Computed values

| crystal | space group | case | experiment | theory | remark | result |
|---|---|---|---|---|---|---|
| Mg$_{3}$P$_{2}$ (magnesium phosphide) | P$\bar{3}$m1 | - | - | PBE+D3 | - | minimum optical phonon frequency ω$_{min}$ at the Γ point (imaginary modes negative) 158.5 cm-1 |
| CrTiNbN$_{3}$ | P$\bar{3}$m1 | P$\bar{3}$m1 chemical order, 0% hetero-pairs | - | DFT-PBEsol | - | DOS within ~0.4 eV of E$_{F}$ 0.465 states/eV per atom; spin polarisation of the electronic states near the Fermi level 1.81 %; maximum atom-resolved spin moment 2.138 μ_B; ΔE vs. P3m1 order 12.40 meV/atom |
| MgZnSi$_{2}$O$_{6}$ | R3 | - | - | DFT (LDA) | - | direction-averaged hole mass m$_{h}$ (harmonic mean) 2.101 m_e; modulus of rigidity (Hill average) 109.8 GPa; modulus of elasticity (Hill average) 282.3 GPa; elastic modulus C$_{11}$ 461.1 GPa; elastic modulus C$_{12}$ 165.0 GPa |
| BaFe$_{2}$P$_{2}$O$_{8}$ | P$\bar{1}$ | - | BaFe2P2O8 (R-3): ordered moment = 5 μB (for Fe, powder neutron diffraction) | LDA+U | - | maximum atom-resolved spin moment 3.650 μ_B |
| tetrataenite (NiFe) | - | - | Fe0.5Ni0.5 (alloy, Fm-3m): saturation moment per atom = 1.56 μB (single crystal, 300 K, disordered, volume magnetization) | DFT-r2SCAN | - | magnetic moment per atom 1.74 μB/atom |
| Bi2FeAlO6 | R3 | - | - | SevenNet-0 (machine-learned potential) | not the ground state | elastic modulus C$_{44}$ 47.37 GPa; ν (Hill average) 0.200; longitudinal sound velocity v$_{l}$ (polycrystalline) 4.107 km/s; polycrystalline shear wave velocity 2.515 km/s; elastic-constant Debye temperature T$_{D}$ 361.4 K |
| Cs$_{3}$BrI$_{2}$ | I4/mmm | (001) plane strained biaxially by -2.25% | - | DFT-PBEsol | - | ε$_{zz}$ (z normal to the (001) plane) 0.480 % |
| Na$_{2}$AgBi$_{3}$S$_{6}$ | C2/m | - | - | DFT (LDA) | - | average electron effective mass 0.21 m_e |
| HgZnCl4 | - | sheet, on the lattice of HgZnBr4 | - | DFT-PBEsol | - | EA 5.06 eV |
| Cd$_{3}$MnS$_{4}$ | Pmm2 | - | - | DFT-r2SCAN | - | E$_{form}$ -0.90 eV/atom |
| WS$_{2}$ (tungsten disulphide) | P6$_{3}$/mmc | (0001) plane strained biaxially by -2% | unstrained WS2 (P63/mmc): volume = 17.68 Å³/atom (diffraction) | GFN1-xTB (tight binding) | - | volume per atom 16.5 Å3/atom |
| Mo | Im-3m | at 1.5 GPa | Mo (Im-3m) at ambient pressure: volume = 15.59 Å³/atom (diffraction) | spline MEAM (force field) | - | volume per atom 15.8 Å3/atom |
| RuWTi$_{2}$O$_{8}$ | Cm | at the lattice parameters of HfWTi$_{2}$O$_{8}$ | - | DFT (LDA) | - | DOS within ~0.4 eV of E$_{F}$ 0.248 states/eV per atom |
| BPO$_{4}$ (boron phosphate) | P1 | - | - | DFT-PBEsol | - | ΔE vs. P3121 order 99.11 meV/atom |
| InGaSe2 | P63mc | - | - | rVV10 | without LO-TO splitting | maximum zone-center phonon frequency (no LO-TO splitting) 250 cm-1 |
| La$_{2}$ScAlO$_{6}$ | P4/mmm | at the lattice parameters of La$_{2}$FeAlO$_{6}$ | - | DFT-PBE | - | calculated bandgap 2.73 eV |
| HfNbC2 | P4/mmm | - | - | MACE-MPA-0 (machine-learned potential) | without LO-TO splitting | maximum zone-center phonon frequency (no LO-TO splitting) 589 cm-1 |
| Fe$_{6}$Co$_{5}$Pt | Pmmm | - | - | SevenNet-l3i5 (machine-learned potential) | doubtful: it relaxed to a cell whose proportions differ from the given one's by over 8% | bulk modulus K 133 GPa |
| NbP | I41md | +3% biaxial strain in the (001) plane, other dimensions held | - | DFT-PBE | - | elastic strain energy 38.69 meV/atom; mean biaxial stress (tension positive) 12.33 GPa |
| PbHfMoO$_{6}$ | F$\bar{4}$3m | at the lattice parameters of BaHfMoO$_{6}$ | - | PBE0@PBE | - | calculated bandgap 3.70 eV |
| CoPd | Pm-3m | - | Co0.5Pd0.5 (alloy, Fm-3m): ordered moment = 1.97 μB (for Co, magnetic diffuse neutron scattering) | DFT-PBEsol | - | DOS within ~0.2 eV of E$_{F}$ 1.635 states/eV per atom; Fermi velocity averaged over the Fermi surface 2.394 10⁵ m/s; spin polarisation of the electronic states near the Fermi level -88.18 %; maximum atom-resolved spin moment 2.025 μ_B; ΔE relative to P$\bar{6}$m2 103.9 meV/atom |
| tetragonal tin monophosphide | - | (001) plane strained biaxially by -2% | - | DFT-PBE | - | volume per atom 22.2 Å3/atom |
| MoAg | Cmmm | ε_[001] = +2%, uniaxial | - | LAK | - | DOS within ~0.2 eV of E$_{F}$ 0.747 states/eV per atom; elastic strain energy 2.046 meV/atom; uniaxial stress σ (positive in tension) 1.801 GPa |
| cadmium tin phosphide chalcopyrite | - | - | - | PET-OMat-S (machine-learned potential) | - | modulus of rigidity (Hill average) 29.45 GPa; modulus of elasticity (Hill average) 75.00 GPa; elastic modulus C$_{11}$ 80.78 GPa; elastic modulus C$_{12}$ 40.99 GPa; elastic modulus C$_{13}$ 43.54 GPa; elastic modulus C$_{33}$ 79.06 GPa |